Calculated properties

NaCl-type GaN was studied in DFT-PBE, where its computed Eg^dir equals 2.219 eV. When GaN (2H, P63mc) is measured, the band gap is 3.5 eV (2 K, gap at Gamma).
Hf2Zr3TaN6 (P3m1, no. 156) was studied in DFT (LDA), where its electronic density of states near the Fermi level (within about 0.4 eV) equals 0.290 states/eV per atom.
MgSnN2 (R3m) was studied in MACE-MPA-0 (machine-learned potential), where its formation enthalpy equals -0.30 eV/atom.
Within MS2, rhombohedral BiFeO3 (+3% biaxial strain in the (0001) plane) is found to have a total magnetic moment per atom of 0.00 Bohr magnetons per atom. In experiments on BiFeO3 (perovskite), the saturation moment per atom is 0.01 μB (in a saturating field, 5 K, weak ferromagnetism of canted antiferromagnet, epitaxial film, SQUID magnetometry).
Within DFT-PBE, Mn2HgCd (Fm-3m, no. 225) (+2.4% uniaxial strain along [111]) is found to have an a-axis lattice constant of 6.622 angstrom, a mass density of 9.679 g/cm³, a ⟨dNN⟩ of 2.849 angstrom, a shortest center-to-vertex distance in the Mn coordination polyhedron of 2.848 angstrom, a largest Mn–ligand distance in the first coordination shell of 2.923 angstrom and a mean transverse normal strain of -0.410 %.
FeB-type TiSi (+1% uniaxial strain along [010]) was studied in DFT-PBEsol, where its largest Si–ligand distance in the first coordination shell equals 2.731 angstrom and its mean transverse normal strain equals -0.285 %.
Within MACE-MPA-0 (machine-learned potential), Hf2CoPt3Si4 (C222) is found to have a volume per atom of 15.1 Å³/atom.
GeY2Sb2Te7 (P3m1, no. 156) (+3% biaxial strain in the (0001) plane, other dimensions held) was studied in rev-vdW-DF2, where its elastic strain energy equals 14.62 meV/atom and its mean in-plane normal stress in the tension-positive convention equals 2.294 GPa.
Within DFT-PBEsol, Sr2HfTiO6 (P4/m, no. 83) is found to have a volume per atom of 12.7 Å³/atom.
ZrTi3O8 (Cmmm, no. 65) was studied in GFN1-xTB (tight binding), where its volume per atom equals 9.8 Å³/atom.
ZrTiO4 (C2/m, no. 12) was studied in DFT-r2SCAN, where its volume per atom equals 13.3 Å³/atom.
GaPO4 (I-4, no. 82) (on the lattice of AlPO4) was studied in GW (G0W0@PBE), where its computed Eg^dir equals 7.869 eV. Experimentally, unstrained GaPO4 (P3121) has a band gap of 7.1 eV.
CsCl-type CsAu (at 8 GPa) was studied in B3LYP, where its computed Eg^dir equals 1.408 eV.
Within GW (G0W0@PBE), zinc-blende AlP (F-43m) (+1% biaxial strain in the (001) plane) is found to have a computed energy gap of 2.19 eV. When unstrained AlP (sphalerite, F-43m) is measured, the band gap is 2.5 eV (298 K).
Hf4CN (I-4m2, no. 119) was studied in WC, where its electronic density of states near the Fermi level (within about 0.2 eV) equals 0.393 states/eV per atom.
Na2S (P63/mmc) (at 8 GPa) was studied in CHGNet 0.3.0 (machine-learned potential), where its volume per atom equals 17.4 Å³/atom. Experimentally, Na2S (Fm-3m) at ambient pressure has a volume of 23.39 Å³/atom (diffraction).
Within SevenNet-l3i5 (machine-learned potential), Sn3SiO8 (C2, no. 5) is found to have a formation enthalpy of -1.75 eV/atom.
Within rev-vdW-DF2, a sheet of MoReSe4 is found to have a formation enthalpy of -0.29 eV/atom.
Within DFT (LDA), SnSiGe2 (Cm, no. 8) is found to have an a-axis lattice constant of 21.15 angstrom, a b of 4.081 angstrom, a lattice constant c of 7.075 angstrom, a mass density of 5.053 g/cm³, a ⟨dNN⟩ of 2.442 angstrom and a conventional unit-cell parameter β of 109.4 °.
TiTaCo2Si2 (Pmn21) (+1% uniaxial strain along [001]) was studied in DFT-PBEsol, where its computed energy gap equals 0.00 eV.
Within DFT-r2SCAN, ZrRuNiSi2 (I-4m2, no. 119) is found to have an electronic density of states near the Fermi level (within about 0.2 eV) of 0.447 states/eV per atom.
alpha-HgS was studied in PBE+D3(BJ), where its K0 equals 22 GPa. Experiment gives it a bulk modulus of 19.4 GPa (α (cinnabar), 298 K).
Within DFT-PBEsol, Cs2CdPbI6 (Fm-3m) is found to have a hole eff. mass (directional harmonic avg.) of 0.473 m₀, a Voigt–Reuss–Hill shear modulus of 7.80 GPa, a Young's modulus (Voigt–Reuss–Hill average) of 20.72 GPa, a second-order elastic constant C11 of 38.46 GPa and a second-order elastic constant C12 of 10.81 GPa.
simple cubic As was studied in r2SCAN+D3(BJ), where its volume per atom equals 19.4 Å³/atom. Experiment gives As (R-3m) a volume of 21.33 Å³/atom (78 K, diffraction).
L12 AuCu3 (Pm-3m, no. 221) (+2.25% shear strain between [110] and [001]) was studied in PET-MAD-S 1.6 (machine-learned potential), where its elastic strain energy equals 1.356 meV/atom and its tangential stress equals 1.554 GPa.
Within DFT-PBE, a sheet of WSeTe (-2% biaxial strain in its plane) is found to have a computed energy gap of 1.39 eV.
Within DFT-PBEsol, PbCd2S3 (Cmmm, no. 65) is found to have a computed energy gap of 0.00 eV.
Within MACE-MPA-0 (machine-learned potential), CdZn3O4 (Pm, no. 6) is found to have a volume per atom of 13.4 Å³/atom.
TiSiO4 (I4_1md, no. 109) (+1.5% biaxial strain in the (100) plane) was studied in DFT-PBEsol, where its computed energy gap equals 1.43 eV.
NaAg2SbS4 (I-42m, no. 121) (at 6 GPa) was studied in PET-OMAD-S (machine-learned potential), where its volume per atom equals 19.6 Å³/atom.
Within DFT-r2SCAN, Ta3VW2N6 (Pmm2, no. 25) (+3% biaxial strain in the (001) plane, other dimensions held) is found to have an electronic density of states near the Fermi level (within about 0.4 eV) of 0.368 states/eV per atom, an elastic strain energy of 49.02 meV/atom and a mean in-plane normal stress in the tension-positive convention of 23.88 GPa.
Ga2AlSb3 (P3m1) was studied in DFT (LDA), where its computed Eg^dir equals 0.344 eV.